When RuAl₂ (No. 139) is calculated with SG4, the mean atomic volume is 13.7 Å3/atom. We ran r2SCAN meta-GGA on KBrF₂ (No. 166) and found that its mean atomic volume is 23.8 Å3/atom. We ran rev-vdW-DF2 on LaCdGeI (No. 166) and found that its mean atomic volume is 31.4 Å3/atom. We ran SevenNet-0 (machine-learned potential) on Cs2HfF6 (Fm-3m) and found that its mean atomic volume is 23.0 Å3/atom. Experiment gives Cs2HfF6 (P-3m1) a volume of 19.65 Å³/atom (diffraction). We ran MACE-MPA-0 (machine-learned potential) on GdBi₂O₄Cl (No. 123) (under biaxial strain of -2% in the (001) plane) and found that its mean atomic volume is 17.2 Å3/atom. In the lab, unstrained GdBi2O4Cl (P4/mmm) shows a volume of 16.75 Å³/atom (diffraction). When CuAu-ordered Ga₂PAs (under biaxial strain of +2% in the (001) plane) is calculated with DFT (PBEsol), the mean atomic volume is 21.8 Å3/atom. We ran DFT (PBEsol) on BaSn₂O₃ (No. 15) (under 2 GPa pressure) and found that its mean atomic volume is 19.4 Å3/atom. We ran r2SCAN meta-GGA on Y₂NiAl₄Ge₂ (No. 139) (under biaxial strain of -1.2% in the (110) plane) and found that its mean atomic volume is 18.0 Å3/atom. When Zn2GaAl (C2/m) is calculated with HSE06 hybrid DFT (remark: doubtful: it relaxed to a cell whose proportions differ from the given one's by over 8%), the mean atomic volume is 16.2 Å3/atom. When Ca₃FeNb₂O₉ (No. 164) is calculated with DFT (PBEsol), the mean atomic volume is 12.2 Å3/atom. When Ag7Tl (Fm-3m) is calculated with SevenNet-0 (machine-learned potential), the mean atomic volume is 19.1 Å3/atom. We ran DFT (PBEsol) on Ba₂FeIr₄Ge₃ (No. 115) and found that its mean atomic volume is 19.1 Å3/atom.